Computed values

When Cu2Co3O5 (Pc) is calculated with r2SCAN+U, the volume is 10.2 Å³/atom.

When KFeB3As (I4/mmm) is calculated with r2SCAN meta-GGA, the volume is 13.9 Å³/atom.

We ran r2SCAN meta-GGA on CoPdP (Pnma) and found that its volume is 12.2 Å³/atom.

We ran r2SCAN meta-GGA on MgFeAg2 (Fm-3m) and found that its volume is 16.5 Å³/atom.

We ran r2SCAN meta-GGA on In (R-3m) (no spin) and found that its volume is 27.2 Å³/atom. When In (I4/mmm) is measured, the volume is 26.02 Å³/atom (diffraction).

We ran r2SCAN+rVV10 on Sc3Se3S (C2/m) and found that its volume is 21.8 Å³/atom.

We ran r2SCAN meta-GGA on MgZr(SO4)3 (R3c) and found that its volume is 14.6 Å³/atom.

We ran r2SCAN+U+rVV10 on Co2ClF3 (C2/m) and found that its volume is 14.9 Å³/atom.

We ran r2SCAN meta-GGA on Ti2FeRh4AlB2 (P4/mbm) and found that its volume is 12.0 Å³/atom.

When PuCmFe4 (R-3m) is calculated with r2SCAN meta-GGA, the volume is 16.5 Å³/atom.

We ran r2SCAN meta-GGA on Mn7C (I4/mmm) and found that its volume is 13.2 Å³/atom.

We ran r2SCAN+rVV10 on Mg5CrAs4 (Pmmn) and found that its volume is 23.0 Å³/atom.